Simulation summary

DFT-HSE06 gives NaZnP (space group P-6m2) a theoretical smallest direct gap of 1.679 eV.
HSE12 predicts that CdHg5Te6 (space group P3m1) (+0.8% uniaxial strain along [0001]) has a theoretical smallest direct gap of 0.303 eV.
MS-B86bl predicts that AlB₂N₃ (space group Cm) has a theoretical smallest direct gap of 3.635 eV.
Measurements on AgAlSe2 (I-42d) find a band gap of 2.55 eV. DFT-HSE06 predicts that silver aluminum selenide (space group P3m1) has a theoretical smallest direct gap of 2.005 eV.
DSH predicts that PbSi₄O₉ (space group C2) has a theoretical smallest direct gap of 6.515 eV.
DD-r²SCANH predicts that KRb2F3 (space group I4/mmm) has a theoretical smallest direct gap of 9.125 eV.
evGW0@r²SCAN gives KRbAl₂Se₄ (space group Pm) (on the lattice of KRbAl2S4) a theoretical smallest direct gap of 5.023 eV.
HSEsol predicts that InAl₂N₃ (space group Imm2) (+0.5% biaxial strain in the (010) plane) has a theoretical smallest direct gap of 2.943 eV.
DD-r²SCANH predicts that Ag₂SnF₆ (space group P-31m) (on the lattice of Na2SnF6) has a theoretical smallest direct gap of 5.308 eV.
LDA+U gives Ba3Ti2SnO9 (space group P-3m1) a theoretical smallest direct gap of 2.983 eV.
DFT-r2SCAN predicts that ScSeH (space group P-6m2) (on the lattice of ScSH) has a theoretical smallest direct gap of 0.903 eV.
DFT-r2SCAN predicts that NaGaAs (space group C2/m) has a theoretical smallest direct gap of 0.741 eV.
HSE12 gives Pb4Se3Te (space group Cmmm) a theoretical smallest direct gap of 0.794 eV.
When unstrained HfSe2 (1T, P-3m1) is measured, the smallest direct gap is 2.02 eV (reflectivity). HSE06+D3(BJ) gives 1T-hafnium diselenide (-1% uniaxial strain along [0001]) a theoretical smallest direct gap of 2.193 eV.
DFT-HSE06 predicts that GaAl2P2As (space group I-4m2) (+4.5% biaxial strain in the (001) plane, other dimensions held) has a theoretical smallest direct gap of 2.057 eV.
Experimentally, unstrained HfO2 (phase not stated) has a smallest direct gap of 5.9 eV. BEEF-vdW gives t-hafnium oxide (-2.4% biaxial strain in the (001) plane) a theoretical smallest direct gap of 4.903 eV.
DFT-r2SCAN gives SrCaBeP₂ (space group Cmc2₁) a theoretical smallest direct gap of 1.370 eV.
DFT-HSE06 gives In₆P₂As₃Sb (space group Pmm2) a theoretical smallest direct gap of 0.269 eV.
DD-RSH-CAM predicts that TeAsI (space group P3m1) has a theoretical smallest direct gap of 1.463 eV.
Experimentally, CuGaSe2 (chalcopyrite, I-42d) at ambient pressure has a band gap of 1.63 eV (298 K). r²SCAN0 predicts that chalcopyrite copper gallium diselenide (at 1 GPa) has a theoretical smallest direct gap of 2.311 eV.
GW (G₀W₀@HSE06) gives BaSiP₂O₈ (space group C2/m) (at 1.5 GPa) a theoretical smallest direct gap of 8.814 eV.
DFT-HSE06 gives InGa2AlO6 (space group R-3) (at 10 GPa) a theoretical smallest direct gap of 4.951 eV.
HISS predicts that MgGe₃S₂Se₂ (space group R-3m) has a theoretical smallest direct gap of 0.996 eV and a hole mass (harmonic mean over directions) of 0.170 m_e.
r²SCAN+SOC gives Ba3In2O6 (space group I4/mmm) a theoretical smallest direct gap of 1.982 eV.